[DFT-PBEsol] PdNi in R-3m, +1.5% biaxial strain in the (0001) plane: lattice constant a = 2.691 angstrom, c-axis length = 12.38 angstrom, ρ = 10.60 g/cm³, average nearest-neighbor distance ⟨dNN⟩ = 2.583 angstrom, shortest bond length from Pd to its first coordination sphere = 2.583 angstrom, maximum first-shell bond length around palladium = 2.691 angstrom
[PBE+D4] beta-tridymite silica, (11-20) in-plane biaxial strain of -3%, no out-of-plane cell relaxation (remark: doubtful): harmonic mean of the directional hole effective masses = 1.488 m_e
[DFT-PBE] zinc-blende aluminum arsenide, uniaxial [001] strain of +2.4%: lowest zone-center optical phonon frequency (negative if imaginary) = 341.2 cm⁻¹, average ε∞ = 9.633, long-wavelength refractive index n∞ averaged over polarisation directions = 3.104; vs experiment: unstrained AlAs (F-43m): refractive index 3.1 (approximate); unstrained AlAs (zinc-blende, F-43m): electronic permittivity 8.2
[r2SCAN+D3(BJ)] WMoSe2Te2 in P-6m2, -2.25% biaxial strain in the (0001) plane: total energy per atom referenced to zero strain = 14.64 meV per atom, direction-averaged in-plane stress σip (positive for tension) = -4.745 GPa
[WC] Co2ZnO3 in C2/m, spins ferromagnetic: magnetic moment per atom = 1.00 Bohr magnetons per atom
[MACE-MPA-0 (machine-learned potential)] MgZn3S2Se2 in P3m1, uniaxial [0001] strain of -1.5%: total energy per atom referenced to zero strain = 1.489 meV per atom, applied uniaxial stress (σ > 0 for tension) = -1.382 GPa
[PET-OMat-S (machine-learned potential)] CsCNS in Pnma: V/N = 28.4 Å^3/atom; vs experiment: volume 26.31 Å³/atom (diffraction)
[r2SCAN+rVV10] stannite-type Cu2FeGeSe4 (remark: doubtful: it includes the strain energy of another functional's geometry): enthalpy of formation = -0.31 eV/atom
[LAK] CdFeO2 in P4/mmm, fixed MgCdO2 cell: magnetic moment per atom = 1.01 Bohr magnetons per atom
[r2SCAN+rVV10] CrB-type nickel monoboride: electronic density of states at the Fermi level N(EF) = 0.262 states/eV per atom, mean Fermi speed = 5.079 10⁵ m/s
[DFT-PBEsol] alpha-Ga4GeO8: harmonic mean of the directional hole effective masses = 3.123 m_e
[MACE-MPA-0 (machine-learned potential)] Co2RuPdSi8 in Pmm2: bulk elastic modulus = 161 GPa